Calculated properties

compound	symmetry	system	theory	remark	result	expt.
Mg4CdV3F16	Imm2	-	r2SCAN+U	the magnetic order is undecided	net magnetic moment 0.12 μB per atom	-
HfHgB	P$\bar{3}$m1, No. 164	-	r2SCAN	-	shear modulus 57.4 GPa; Young's modulus 151 GPa	-
MgWMoN$_{4}$H$_{2}$	P3m1, No. 156	-	r2SCAN+rVV10	-	bulk modulus 134 GPa	-
V$_{5}$WO$_{12}$	Cmmm, No. 65	-	r2SCAN	-	density 5.75 g/cm³; energy above competing phases -16 meV/atom; cohesive energy 6.24 eV/atom; states at Fermi level 0.20 per eV per atom	-
CaTi$_{2}$N$_{3}$	P$\bar{3}$m1, No. 164	-	r2SCAN+rVV10	-	surface energy of the lowest termination of the easiest face 1.28 J/m²; work function of the lowest termination of the easiest face 2.44 eV	-
Ta$_{3}$Si	Pnma, No. 62	-	r2SCAN	-	volume 16.9 Å³ per atom	-
Ag3SbTe4	C2/m	-	r2SCAN+rVV10	-	formation energy -0.07 eV per atom	-
Hg3Bi2Sb2	R-3m	-	r2SCAN+D4	-	energy above competing phases 40 meV/atom; states at Fermi level 0.29 per eV per atom	-
Laves phase KBi$_{2}$	-	-	r2SCAN+rVV10	-	net magnetic moment 0.00 μB per atom	-
Rb$_{2}$Mg$_{7}$Te$_{8}$	P$\bar{4}$m2, No. 115	-	r2SCAN+rVV10	-	mean surface energy of the equilibrium shape 0.33 J/m²; share of the equilibrium shape on its main form of face 52 %; flatness of the equilibrium shape 2.35; elongation of the equilibrium shape 1; sphericity of the equilibrium shape 0.79; formation energy of a 5 nm particle -0.944 eV per atom	-
RhBi2	P21/c	(100) surface, sites: 1	RPA, on RPBE's structures	-	adsorption energy of O in the RPA 1.33 eV; adsorption energy of OH in the RPA 0.56 eV; adsorption energy of O less that of OH in the RPA 0.77 eV	-
Sb$_{2}$Te$_{3}$	C2/m, No. 12	-	r2SCAN+D4	-	formation energy -0.13 eV per atom	Sb2Te3 (R-3m): formation enthalpy -59.05 kJ/mol, or -0.1224 eV/atom (powder, 298 K, EMF with glycerol electrolyte)
RhIrSe3	Pna21	-	r2SCAN	-	density 9.62 g/cm³; energy above competing phases 19 meV/atom; cohesive energy 4.45 eV/atom; states at Fermi level 0.02 per eV per atom	-
W$_{2}$Al$_{3}$Si	C222$_{1}$, No. 20	-	r2SCAN	-	net magnetic moment 0.00 μB per atom	-
half-Heusler HfIrAs	F-43m	-	r2SCAN	-	volume 18.9 Å³ per atom	-
GdGa$_{15}$As$_{16}$	I$\bar{4}$3m, No. 217	-	HSEsol	-	formation energy -0.45 eV per atom	-